Simulation summary

Calculations on ordered In$_{0.75}$Ga$_{0.25}$N [P3m1, #156] with DFT (PBEsol) yield a lattice parameter a of 3.442 Å, a unit cell dimension c of 11.22 Å, a ρ of 6.780 g/cm^3, a mean NN distance of 2.070 Å and a Ga–neighbour distance averaged over the 4 closest atoms of 2.031 Å.

Calculations on the InSn (010) surface [Cmme, #67] (film thickness 9.3 Å) with r2SCAN meta-GGA yield an E$_{surf}$ of 0.40 J/m2.

With DFT (PBE), we obtain for the (111) surface of Ir2P [Fm-3m] (12.9 Å film) a work function φ of 4.97 eV.

Calculations on Ge$_{2}$COS [Cc, #9] with DFT (PBE) yield a Ge–neighbour distance averaged over the 2 closest atoms of 1.850 Å.

In experiments on NiSe (P63/mmc), the volume is 15.51 Å³/atom (diffraction). With PBE+D3(BJ), we obtain for NiSe [P4/nmm] a volume of 16.7 Å3/atom.

Calculations on the TiMo$_{2}$ (010) surface [Fmmm, #69] (film thickness 9.1 Å) with DFT (PBE) yield a mean NN distance of 2.689 Å, a z$_{max}$ − z$_{min}$ of the slab's atomic positions of 6.864 Å and a shortest interatomic distance of 2.646 Å.

With r2SCAN meta-GGA, we obtain for In$_{2}$Sc$_{2}$Cd$_{2}$O$_{7}$N [Cm, #8] (closely spaced impurity pair) a calculated widest band gap in the vicinity of the Fermi level of 1.071 eV and a calculated E$_{LUMO}$ − E$_{HOMO}$ of 0.137 eV.

With rSCAN, we obtain for a sheet of SnGeSe2 [Pmc21] (3 layers) (remark: doubtful) an EA of 4.44 eV.

With HSE06@PBE, we obtain for a nanosheet of SnSSe [C2/m, #12] (3 monolayers) a calculated minimum vertical band gap of 1.688 eV.

Calculations on the (001) surface of W2Mo [Fmmm] (6.7 Å film) with r2SCAN meta-GGA (remark: doubtful: it includes the strain energy of another functional's geometry) yield an E$_{surf}$ of 3.52 J/m2.

Calculations on ordered ZnS$_{0.5}$Te$_{0.5}$ [P$\bar{4}$m2, #115] with DFT (PBEsol) yield a volume of 23.4 Å3/atom.

Calculations on Cd$_{2}$Sn$_{2}$As$_{3}$P [C2, #5] with r2SCAN meta-GGA yield a formation enthalpy of -0.19 eV atom⁻¹.

Calculations on the tin diselenide (110) surface [I$\bar{4}$2d, #122] (film thickness 22.3 Å) with DFT (PBE) yield a mean NN distance of 2.545 Å, a z$_{max}$ − z$_{min}$ of the slab's atomic positions of 22.20 Å and a shortest interatomic distance of 2.358 Å.

Measurements on PbBi2Te4 (R-3m) find a band gap of 0.23 eV (an indirect gap, at 17 K, by angle-resolved photoemission, on a single crystal). Calculations on rucklidgeite (PbBi$_{2}$Te$_{4}$) with LDA (VWN) yield a calculated E$_{g}$ of 0.40 eV.

With PBE0@PBE, we obtain for a nanosheet of In$_{4}$Ga$_{2}$Se$_{3}$S$_{3}$ an EA of 3.98 eV.

With optB88-vdW, we obtain for a nanosheet of NbSnS$_{3}$Se [Cm, #8] (2 monolayers) a work function φ of 5.74 eV.